First-principles data

formula, space group, case, theory, remark, result, observed
SnMg4Sb, P4/mmm, -, revTPSS, -, volume 26.2 Å³ per atom, -
BaCaSbF, P4/nmm, on the lattice of BaCaAsF, SevenNet-l3i5+D3(BJ) (machine-learned potential), without LO-TO splitting, highest zone-center phonon 259 cm⁻¹, -
Ti4Al3, P6/mmm, +3% shear strain between [1-100] and [0001], MS0, -, density of states within about 0.2 eV of the Fermi level 0.523 states/eV per atom; energy relative to the unstrained cell 4.074 meV/atom; shear stress 2.629 GPa, -
Ag2Si, R-3m, -, HSE06, without LO-TO splitting, highest zone-center phonon 375 cm⁻¹, -
PbLi2GeS3Se, Cm, -, GGA-PBEsol, -, electron effective mass 0.36 electron masses, -
CaAgP, P63/mmc, -, HSEsol, -, calculated band gap 0.79 eV, -
RbInSe, Cmcm, -, r²SCAN, -, lowest optical phonon at the zone centre (negative if imaginary) 42.72 cm⁻¹, -
BeMgSi2P4, I-4, -, PET-OMAD-S (machine-learned potential), -, formation energy -0.35 eV per atom, -
LaZnPO, R-3m, -, HSE03, -, elastic constant C13 52.33 GPa; elastic constant C33 170.4 GPa; elastic constant C44 51.68 GPa; Poisson's ratio (Hill average) 0.258; longitudinal speed of sound in a polycrystal 5.512 km/s; transverse speed of sound in a polycrystal 3.148 km/s, -
AlInSrTe2Se2, Pnc2, -, PET-MAD-S 1.6 (machine-learned potential), -, formation energy -1.15 eV per atom, -
Cd3BeSe2Te2, Pmm2, using the BeHg3Se2Te2 cell parameters, HSE06, -, calculated smallest direct gap 1.501 eV, -
SrGa2Bi, P4/mmm, -, PET-MAD-S 1.6 (machine-learned potential), -, volume 26.4 Å³ per atom, -
Ba2ReH7, Cm, -, GGA-PBEsol, -, lowest optical phonon at the zone centre (negative if imaginary) 47.71 cm⁻¹; mean electronic relative permittivity 4.700; long-wavelength refractive index (mean over directions) 2.168, -
CdBaH2O2F2, Pm, -, r2SCAN+D3(BJ)-ATM, doubtful, hole mass (harmonic mean over directions) 4.136 m_e, -
SnPdAu, Imm2, -, LDA, doubtful: it relaxed to a cell whose proportions differ from the given one's by over 8%, density of states within about 0.4 eV of the Fermi level 0.368 states/eV per atom, -
zinc-blende AlAs, F-43m, +3% uniaxial strain along [110], LAK, -, volume 23.9 Å³ per atom, unstrained AlAs (F-43m): volume 22.67 Å³/atom (diffraction)
β-elemental tin, -, +2.4% biaxial (100) strain at constant perpendicular cell length, GFN1-xTB (tight binding), doubtful, "energy relative to the unstrained cell -67.77 meV/atom; mean in-plane stress, positive in tension -0.899 GPa", -
MnCu4Se4, I-42m, at 8 gigapascals, GGA-PBEsol, without LO-TO splitting, highest zone-center phonon 295 cm⁻¹, -
YZrIr2Ga, F222, -, HISS, -, density of states within about 0.4 eV of the Fermi level 0.470 states/eV per atom, -
Ga2Al2Sb3As, Pmm2, -, r²SCAN, -, density 4.782 g/cm³; mean distance to the nearest neighbour 2.597 Å; lattice constant a 4.273 Å; lattice constant b 4.276 Å; lattice constant c 12.04 Å; mean distance from the Sb site to its 4 nearest neighbours 2.645 Å, -
AuKBr2, P6_3/mmc, -, HISS+SOC, -, elastic constant C13 8.66 GPa; elastic constant C33 22.19 GPa; elastic constant C44 0.74 GPa; Poisson's ratio (Hill average) 0.417, -
PdMn2Nb3, P4/mmm, -, SevenNet-0 (machine-learned potential), -, volume 15.4 Å³ per atom, -
Zn2Al2Se5, P-3m1, -, PBEsol+D3(BJ), -, shear modulus (Hill average) 24.54 GPa; Young's modulus (Hill average) 63.57 GPa; elastic constant C11 106.3 GPa; elastic constant C12 43.71 GPa; elastic constant C13 23.52 GPa, -
Ga3ScN3As, P3m1, -, SevenNet-l3i5 (machine-learned potential), -, formation energy -0.54 eV per atom, -
RbLiWO4, I-4, -1.2% uniaxial strain along [001], r²SCAN, -, "energy relative to the unstrained cell 0.196 meV/atom; uniaxial stress, positive in tension -0.297 GPa", -
InAgS2O8, C2/m, -, r²SCAN, -, formation energy -1.42 eV per atom, -
InKCs2Br3Cl, Pm, -, PET-OMAD-S (machine-learned potential), -, shear modulus (Hill average) 6.14 GPa; Young's modulus (Hill average) 16.05 GPa; highest zone-centre vibration of the computed cell 116.0 cm⁻¹; energy of mixing from Cs2KInBr4 and Cs2KInCl4 in the P2/m structure 0.987 meV/atom; Poisson's ratio (Hill average) 0.308; longitudinal speed of sound in a polycrystal 2.446 km/s, -
Ga2AuCu3Ca4, Cm, "(001) biaxial strain, ε = +2%", r2SCAN+SOC, -, volume 21.7 Å³ per atom, -
Al4Pt2Ru, R-3m, "ε_[0001] = -1%, uniaxial", r²SCAN, -, lattice constant a 4.224 Å; lattice constant c 20.39 Å; density 9.472 g/cm³; mean distance to the nearest neighbour 2.531 Å; shortest distance from Ru to its first shell of neighbours 2.606 Å; longest distance from Ru to its first shell of neighbours 2.968 Å, -
ZnHfO3, R3c, -, PET-OMAD-S+D3(BJ) (machine-learned potential), -, elastic constant C44 69.88 GPa; highest zone-centre vibration of the computed cell 754.0 cm⁻¹; Poisson's ratio (Hill average) 0.335; longitudinal speed of sound in a polycrystal 5.674 km/s; transverse speed of sound in a polycrystal 2.828 km/s; elastic Debye temperature 421.8 K, -
Cs2K2AuCl3, P4/mmm, -, BEEF-vdW, -, transverse speed of sound in a polycrystal 1.415 km/s; elastic Debye temperature 134.8 K, -
hafnium(III) nitride (HfN), P6_3/mmc, using the NbN cell parameters, SCAN, -, density of states within about 0.2 eV of the Fermi level 0.304 states/eV per atom; mean Fermi velocity 5.523 10⁵ m/s, -